compound  space group  system  method  remark  result  lab value
MgCdSeTe  R3m  (11-20) surface plane, 8.8 Å thin film  PBEsol  -  ionization potential 5.70 eV  -
AuGa  Pnma  Pb-for-Ga substitution (Pb_Ga), substituted fraction x = 1/16  r2SCAN+rVV10  -  density of states within about 0.4 eV of the Fermi level 0.271 states/eV per atom  -
wadsleyite (dimagnesium silicate)  -  B-for-Si substitution (B_Si), substituted fraction x = 1/4  r2SCAN  -  substitution energy 4.77 eV  -
SrCaNi₄Sn₂  P-6m2  -  WC  -  density of states within about 0.4 eV of the Fermi level 0.647 states/eV per atom  -
C40 VSi2  P6222  -  r2SCAN  -  volume 12.5 Å³/atom  volume 12.82 Å³/atom (diffraction)
Mn2FeCo5Ni12  Pm  -  MEAM (force field)  -  shear modulus (Hill average) 83.16 GPa; Young's modulus (Hill average) 218.0 GPa; highest zone-centre vibration of the computed cell 307.2 cm⁻¹; energy of mixing from MnFe3Ni6 and MnCo3Ni6 in the P21/m structure -3.563 meV/atom; Poisson's ratio (Hill average) 0.311; longitudinal speed of sound in a polycrystal 5.917 km/s  -
Mg₆Y₂Zr  P6/mmm  (11-20) surface plane, 8.9 Å thin film  r2SCAN  -  work function 3.77 eV  -
W₃ReSSe₇  P1  Mo-for-W substitution (Mo_W) (next to 2 S and 4 Se), substituted fraction x = 1/6  r2SCAN+D3(BJ)  -  mean distance from the doped site to its 6 nearest neighbours 2.493 Å  -
Nb₅VCr₂  C2  -  PBEsol  -  formation energy 0.08 eV/atom  -
SnHgSe2  R3m  -  LDA  without LO-TO splitting  highest zone-center phonon 206 cm-1  -
Al₃B₅N₅P₃  Cm  neutral interstitial B (Bᵢ), 32-site supercell  r2SCAN+D3(BJ)-ATM  -  net spin moment of the cell 0.936 μB; largest spin moment on one atom 0.189 μB  -
Mg2ZnS2Se  Cmc21  (100) surface, 6.0 Å film  r2SCAN  -  ionization potential 5.94 eV  -